Computed values

HISS predicts that monoclinic La2Ti2O7 (lanthanum dititanate) (space group C2/m) has a conduction-band effective mass of 1.93 m_e.
LDA gives a neutral Mg vacancy (site 2 of 2) in monoclinic Cd3Mg2Te5 (space group Cm) (vs. pure elements, 30 atoms/cell) (remark: doubtful: it includes the strain energy of another functional's geometry) a formation energy of 3.86 eV.
HSE predicts that a (0 1 0) slab of monoclinic PbS (lead(II) sulfide) (space group P21/m) (slab thickness = 8.0 Å) has a computed band gap of 1.82 eV. Measurements on bulk PbS (Fm-3m) find a band gap of 0.41 eV (powder, diffuse reflectance).
GGA-PBEsol gives rhombohedral Ba3WO6 (tribarium tungstate) (space group R-3) a heat of formation of -2.76 eV/atom.